DFT results

## Ge₂Te₃ (space group C2/m, no. 12), temperature: 300
r2SCAN+U+rVV10 results
lattice thermal conductivity along the most conductive direction at 300 K (BTE, r2SCAN+U): 0.66 W/m·K
directionally averaged isotopically pure lattice thermal conductivity κ_lat at 300 K from the Boltzmann transport equation with r²SCAN+U: 0.55 W/m·K
Γ_4ph/Γ_total of heat-carrying phonons at 300 K (r2SCAN+U, BTE): 22.7 %
Λ_50 (r2SCAN+U phonon BTE, 300 K): 3.8 nm
κ_L along a at 300 K (BTE, r2SCAN+U): 0.62 W/m·K
lattice thermal conductivity along the b axis at 300 K (BTE, r2SCAN+U): 0.66 W/m·K

## TiGe₂O₆ (space group P4₂/mnm, no. 136), temperature: 300
r2SCAN+U results
lattice thermal conductivity along the most conductive direction at 300 K (BTE, r2SCAN+U): 22.96 W/m·K
directionally averaged isotopically pure lattice thermal conductivity κ_lat at 300 K from the Boltzmann transport equation with r²SCAN+U: 20.18 W/m·K
Γ_4ph/Γ_total of heat-carrying phonons at 300 K (r2SCAN+U, BTE): 3.5 %
Λ_50 (r2SCAN+U phonon BTE, 300 K): 56.3 nm
κ_L along a at 300 K (BTE, r2SCAN+U): 17.85 W/m·K
lattice thermal conductivity along the b axis at 300 K (BTE, r2SCAN+U): 17.85 W/m·K

## MgCoO₂ (space group P4/mmm, no. 123), temperature: 300
r2SCAN+U results
remark: without scattering by spins
lattice thermal conductivity along the most conductive direction at 300 K (BTE, r2SCAN+U): 32.30 W/m·K
directionally averaged isotopically pure lattice thermal conductivity κ_lat at 300 K from the Boltzmann transport equation with r²SCAN+U: 29.24 W/m·K
κ_L along a at 300 K (BTE, r2SCAN+U): 32.21 W/m·K
lattice thermal conductivity along the b axis at 300 K (BTE, r2SCAN+U): 27.43 W/m·K
phonon thermal conductivity in the c direction at 300 K from the BTE with r2SCAN+U force constants: 25.27 W/m·K

## scheelite-type SrMoO4 (space group I41/a), temperature: 300
r2SCAN+U results
lattice thermal conductivity along the most conductive direction at 300 K (BTE, r2SCAN+U): 3.87 W/m·K
directionally averaged isotopically pure lattice thermal conductivity κ_lat at 300 K from the Boltzmann transport equation with r²SCAN+U: 3.74 W/m·K
Γ_4ph/Γ_total of heat-carrying phonons at 300 K (r2SCAN+U, BTE): 7.8 %
Λ_50 (r2SCAN+U phonon BTE, 300 K): 16.4 nm
κ_L along a at 300 K (BTE, r2SCAN+U): 3.87 W/m·K
lattice thermal conductivity along the b axis at 300 K (BTE, r2SCAN+U): 3.87 W/m·K
experimental value: thermal conductivity = 4.2 W/(m K) (in the basal plane, 300 K)

## K₂Cu₃Ge₄SiO₁₄ (space group P1̄, no. 2), temperature: 300, grain: 20
r2SCAN+U results
remark: without scattering by spins
lattice thermal conductivity along the most conductive direction at 300 K (BTE, r2SCAN+U): 2.91 W/m·K
directionally averaged isotopically pure lattice thermal conductivity κ_lat at 300 K from the Boltzmann transport equation with r²SCAN+U: 2.16 W/m·K
κ_L along a at 300 K (BTE, r2SCAN+U): 1.73 W/m·K
lattice thermal conductivity along the b axis at 300 K (BTE, r2SCAN+U): 2.03 W/m·K
phonon thermal conductivity in the c direction at 300 K from the BTE with r2SCAN+U force constants: 2.02 W/m·K

## Rb₂VO₃ (space group Cmce, no. 64), temperature: 300
r2SCAN+U results
remark: without scattering by spins
lattice thermal conductivity along the most conductive direction at 300 K (BTE, r2SCAN+U): 1.88 W/m·K
directionally averaged isotopically pure lattice thermal conductivity κ_lat at 300 K from the Boltzmann transport equation with r²SCAN+U: 1.35 W/m·K
κ_L along a at 300 K (BTE, r2SCAN+U): 1.88 W/m·K
lattice thermal conductivity along the b axis at 300 K (BTE, r2SCAN+U): 1.01 W/m·K
phonon thermal conductivity in the c direction at 300 K from the BTE with r2SCAN+U force constants: 1.14 W/m·K

## Ti₂VO₄ (space group C2/m, no. 12), temperature: 300
r2SCAN+U results
remark: without scattering by spins
lattice thermal conductivity along the most conductive direction at 300 K (BTE, r2SCAN+U): 22.11 W/m·K
directionally averaged isotopically pure lattice thermal conductivity κ_lat at 300 K from the Boltzmann transport equation with r²SCAN+U: 19.20 W/m·K
κ_L along a at 300 K (BTE, r2SCAN+U): 13.92 W/m·K
lattice thermal conductivity along the b axis at 300 K (BTE, r2SCAN+U): 20.90 W/m·K
phonon thermal conductivity in the c direction at 300 K from the BTE with r2SCAN+U force constants: 21.69 W/m·K

## MnVO₄ (space group Pnma, no. 62), temperature: 300
r2SCAN+U results
remark: without scattering by spins
lattice thermal conductivity along the most conductive direction at 300 K (BTE, r2SCAN+U): 5.08 W/m·K
directionally averaged isotopically pure lattice thermal conductivity κ_lat at 300 K from the Boltzmann transport equation with r²SCAN+U: 4.87 W/m·K
κ_L along a at 300 K (BTE, r2SCAN+U): 5.01 W/m·K
lattice thermal conductivity along the b axis at 300 K (BTE, r2SCAN+U): 4.46 W/m·K
phonon thermal conductivity in the c direction at 300 K from the BTE with r2SCAN+U force constants: 5.08 W/m·K

## Ba2CuScO4 (space group P4/mmm)
r2SCAN+U+rVV10 results
lattice thermal conductivity along the most conductive direction at 300 K (BTE, r2SCAN+U): 4.78 W/m·K

## Cu₂VO₃(AsO₄) (space group Cc, no. 9), temperature: 300
r2SCAN+U results
remark: without scattering by spins
lattice thermal conductivity along the most conductive direction at 300 K (BTE, r2SCAN+U): 1.43 W/m·K
directionally averaged isotopically pure lattice thermal conductivity κ_lat at 300 K from the Boltzmann transport equation with r²SCAN+U: 1.14 W/m·K
κ_L along a at 300 K (BTE, r2SCAN+U): 0.81 W/m·K
lattice thermal conductivity along the b axis at 300 K (BTE, r2SCAN+U): 1.32 W/m·K
phonon thermal conductivity in the c direction at 300 K from the BTE with r2SCAN+U force constants: 1.43 W/m·K

## Li₃As (space group P6₃/mmc, no. 194)
r2SCAN+U+rVV10 results
lattice thermal conductivity along the most conductive direction at 300 K (BTE, r2SCAN+U): 3.53 W/m·K

## ZrGeO₃ (space group R3̄, no. 148)
r2SCAN+U+rVV10 results
lattice thermal conductivity along the most conductive direction at 300 K (BTE, r2SCAN+U): 8.44 W/m·K

## karrooite (MgTi₂O₅) (space group Cmcm, no. 63), temperature: 300
r2SCAN+U results
lattice thermal conductivity along the most conductive direction at 300 K (BTE, r2SCAN+U): 11.63 W/m·K
directionally averaged isotopically pure lattice thermal conductivity κ_lat at 300 K from the Boltzmann transport equation with r²SCAN+U: 10.81 W/m·K
Γ_4ph/Γ_total of heat-carrying phonons at 300 K (r2SCAN+U, BTE): 7.7 %
Λ_50 (r2SCAN+U phonon BTE, 300 K): 66.5 nm
κ_L along a at 300 K (BTE, r2SCAN+U): 11.63 W/m·K
lattice thermal conductivity along the b axis at 300 K (BTE, r2SCAN+U): 10.08 W/m·K

## LiNiNbO₄ (space group P4₁22, no. 91), temperature: 300
r2SCAN+U results
remark: without scattering by spins
lattice thermal conductivity along the most conductive direction at 300 K (BTE, r2SCAN+U): 5.14 W/m·K
directionally averaged isotopically pure lattice thermal conductivity κ_lat at 300 K from the Boltzmann transport equation with r²SCAN+U: 4.79 W/m·K
κ_L along a at 300 K (BTE, r2SCAN+U): 4.58 W/m·K
lattice thermal conductivity along the b axis at 300 K (BTE, r2SCAN+U): 4.58 W/m·K
phonon thermal conductivity in the c direction at 300 K from the BTE with r2SCAN+U force constants: 5.14 W/m·K

## Bi₂FeGaO₆ (space group R3, no. 146), temperature: 300
r2SCAN+U results
remark: without scattering by spins
lattice thermal conductivity along the most conductive direction at 300 K (BTE, r2SCAN+U): 3.60 W/m·K
directionally averaged isotopically pure lattice thermal conductivity κ_lat at 300 K from the Boltzmann transport equation with r²SCAN+U: 3.53 W/m·K
κ_L along a at 300 K (BTE, r2SCAN+U): 3.60 W/m·K
lattice thermal conductivity along the b axis at 300 K (BTE, r2SCAN+U): 3.60 W/m·K
phonon thermal conductivity in the c direction at 300 K from the BTE with r2SCAN+U force constants: 3.38 W/m·K

## O1-NiO₂
r2SCAN+U+rVV10 results
lattice thermal conductivity along the most conductive direction at 300 K (BTE, r2SCAN+U): 416.44 W/m·K
κ_L enhancement in the isotopically pure crystal at 300 K (r2SCAN+U+vdW): 21.8 %

## LaMoO3 (space group Pnma), temperature: 300
r2SCAN+U results
remark: without scattering by spins
lattice thermal conductivity along the most conductive direction at 300 K (BTE, r2SCAN+U): 5.43 W/m·K
directionally averaged isotopically pure lattice thermal conductivity κ_lat at 300 K from the Boltzmann transport equation with r²SCAN+U: 5.31 W/m·K
κ_L along a at 300 K (BTE, r2SCAN+U): 5.29 W/m·K
lattice thermal conductivity along the b axis at 300 K (BTE, r2SCAN+U): 5.06 W/m·K
phonon thermal conductivity in the c direction at 300 K from the BTE with r2SCAN+U force constants: 5.43 W/m·K

## Dy₂NiPtO₆ (space group P2₁/c, no. 14), temperature: 300
r2SCAN+U results
remark: without scattering by spins
lattice thermal conductivity along the most conductive direction at 300 K (BTE, r2SCAN+U): 5.46 W/m·K
directionally averaged isotopically pure lattice thermal conductivity κ_lat at 300 K from the Boltzmann transport equation with r²SCAN+U: 4.52 W/m·K
κ_L along a at 300 K (BTE, r2SCAN+U): 4.08 W/m·K
lattice thermal conductivity along the b axis at 300 K (BTE, r2SCAN+U): 5.46 W/m·K
phonon thermal conductivity in the c direction at 300 K from the BTE with r2SCAN+U force constants: 3.69 W/m·K

## MgZnNi₃O₈ (space group R3m, no. 160), temperature: 300
r2SCAN+U results
lattice thermal conductivity along the most conductive direction at 300 K (BTE, r2SCAN+U): 18.99 W/m·K
directionally averaged isotopically pure lattice thermal conductivity κ_lat at 300 K from the Boltzmann transport equation with r²SCAN+U: 18.69 W/m·K
Γ_4ph/Γ_total of heat-carrying phonons at 300 K (r2SCAN+U, BTE): 3.6 %
Λ_50 (r2SCAN+U phonon BTE, 300 K): 118.2 nm
κ_L along a at 300 K (BTE, r2SCAN+U): 18.99 W/m·K
lattice thermal conductivity along the b axis at 300 K (BTE, r2SCAN+U): 18.99 W/m·K

## SnVO₄ (space group P4̄2₁m, no. 113), temperature: 300
r2SCAN+U results
remark: without scattering by spins
lattice thermal conductivity along the most conductive direction at 300 K (BTE, r2SCAN+U): 9.79 W/m·K
directionally averaged isotopically pure lattice thermal conductivity κ_lat at 300 K from the Boltzmann transport equation with r²SCAN+U: 9.26 W/m·K
κ_L along a at 300 K (BTE, r2SCAN+U): 8.87 W/m·K
lattice thermal conductivity along the b axis at 300 K (BTE, r2SCAN+U): 8.87 W/m·K
phonon thermal conductivity in the c direction at 300 K from the BTE with r2SCAN+U force constants: 9.79 W/m·K

## O'3-NaNiO₂, temperature: 300, grain: 20
r2SCAN+U results
remark: without scattering by spins
lattice thermal conductivity along the most conductive direction at 300 K (BTE, r2SCAN+U): 29.66 W/m·K
directionally averaged isotopically pure lattice thermal conductivity κ_lat at 300 K from the Boltzmann transport equation with r²SCAN+U: 17.34 W/m·K
κ_L along a at 300 K (BTE, r2SCAN+U): 13.13 W/m·K
lattice thermal conductivity along the b axis at 300 K (BTE, r2SCAN+U): 29.66 W/m·K
phonon thermal conductivity in the c direction at 300 K from the BTE with r2SCAN+U force constants: 8.60 W/m·K

## Cu₂NiSiO₅ (space group C2/m, no. 12), temperature: 300, grain: 1
r2SCAN+U results
remark: without scattering by spins
lattice thermal conductivity along the most conductive direction at 300 K (BTE, r2SCAN+U): 10.75 W/m·K
directionally averaged isotopically pure lattice thermal conductivity κ_lat at 300 K from the Boltzmann transport equation with r²SCAN+U: 6.96 W/m·K
κ_L along a at 300 K (BTE, r2SCAN+U): 7.15 W/m·K
lattice thermal conductivity along the b axis at 300 K (BTE, r2SCAN+U): 5.71 W/m·K
phonon thermal conductivity in the c direction at 300 K from the BTE with r2SCAN+U force constants: 10.45 W/m·K

## Ca₂PN₃ (space group Cmce, no. 64)
r2SCAN+U+rVV10 results
lattice thermal conductivity along the most conductive direction at 300 K (BTE, r2SCAN+U): 9.98 W/m·K

## YAgCr2O8 (space group I-4m2), temperature: 300
r2SCAN+U results
lattice thermal conductivity along the most conductive direction at 300 K (BTE, r2SCAN+U): 2.27 W/m·K
directionally averaged isotopically pure lattice thermal conductivity κ_lat at 300 K from the Boltzmann transport equation with r²SCAN+U: 2.15 W/m·K
Γ_4ph/Γ_total of heat-carrying phonons at 300 K (r2SCAN+U, BTE): 22.3 %
Λ_50 (r2SCAN+U phonon BTE, 300 K): 8.8 nm
κ_L along a at 300 K (BTE, r2SCAN+U): 2.08 W/m·K
lattice thermal conductivity along the b axis at 300 K (BTE, r2SCAN+U): 2.08 W/m·K